First-principles data

## monoclinic LaO4Ta
MS-PBEl results
calculated energy gap: 3.72 eV

## hexagonal C4Ga4Si in P6_3mc
GGA-PBEsol results
remark: without LO-TO splitting
top zone-centre optical mode: 804 cm⁻¹

## trigonal Co2Fe3 in P-3m1
BEEF-vdW results
DOS within ~0.2 eV of EF: 0.632 states/eV per atom
spin polarization near EF: -59.49 %
highest spin moment of any atom: 2.745 μ_B

## Gd2CN2O2 in P-3m1, +0.8% biaxial strain in the (0001) plane
r²SCAN results
cell volume per atom: 14.7 Å³ per atom

## monoclinic CaCr2S4 in P2/m, parallel magnetic moments
TASK results
highest spin moment of any atom: 3.029 μ_B

## monoclinic ordered TiRhAs0.75P0.25 in Pm
r²SCAN results
DOS within ~0.4 eV of EF: 0.384 states/eV per atom

## tetragonal ordered Rb0.5K0.5As3 in I422
DFT-LDA results
calculated energy gap: 0.00 eV

## CdZn3S3Se in Pmm2
GGA-PBEsol results
calculated energy gap: 1.40 eV

## orthorhombic Co2FeTi2 in Immm, [001] axis strained uniaxially by +2%
SevenNet-l3i5 (machine-learned potential) results
cell volume per atom: 13.7 Å³ per atom

## tetragonal GePb3Se4 in I4/mmm
HSE results
calculated min. direct gap: 0.508 eV
median optical excitation energy: 2.714 eV

## C10H4F2O2S in Pnma
HSE06+D3 results
effective mass of electrons: 2.61 m_e

## tetragonal Ni8W in I4/mmm, [100] axis strained uniaxially by -1.2%
r²SCAN results
cell volume per atom: 10.9 Å³ per atom

## cubic N4Sc3Zr in Pm-3m
r²SCAN results
DOS within ~0.2 eV of EF: 0.136 states/eV per atom

## Ti2WPt3 in P3m1, at 3 GPa
GGA-PBEsol results
total magnetic moment per atom: 0.09 μB per atom

## triclinic C3H6N8 in P-1, pressurized to 2 GPa
HSE06+D3(BJ) results
remark: doubtful
effective mass of electrons: 3.66 m_e

## orthorhombic Ag2SSe2Zr in Cmc2_1
r2SCAN0 results
calculated energy gap: 2.45 eV

## rhombohedral Al2MnO6Ti in R3, -1% (0001) biaxial strain
HSE results
remark: not the ground state
cell volume per atom: 9.4 Å³ per atom

## tetragonal AlTa4W5 in P4/mmm
GGA-PBEsol results
elastic tensor component C33: 414.4 GPa
elastic tensor component C44: 77.30 GPa
νH: 0.340
isotropic aggregate VP: 4.677 km s⁻¹
transverse acoustic velocity vT in polycrystalline form: 2.301 km s⁻¹
θD from elastic constants: 303.6 K

## TiP in I41md
r²SCAN results
calculated energy gap: 0.00 eV

## tetragonal PtS
PET-OMAD-S (machine-learned potential) results
cell volume per atom: 18.3 Å³ per atom
experiment: volume = 18.36 Å³/atom (diffraction)

## Ga3AlNAs3 in P3m1
HSE results
ΔHf: -0.25 eV per atom

## alpha-CO in P213, at 1 GPa
HSE06+D3 results
calculated min. direct gap: 7.724 eV

## tetragonal F6K2LaNa in I4/m
MS1 results
cell volume per atom: 18.1 Å³ per atom

## orthorhombic MnNi5RhTa in Pmmm
r2SCAN+SOC results
calculated energy gap: 0.00 eV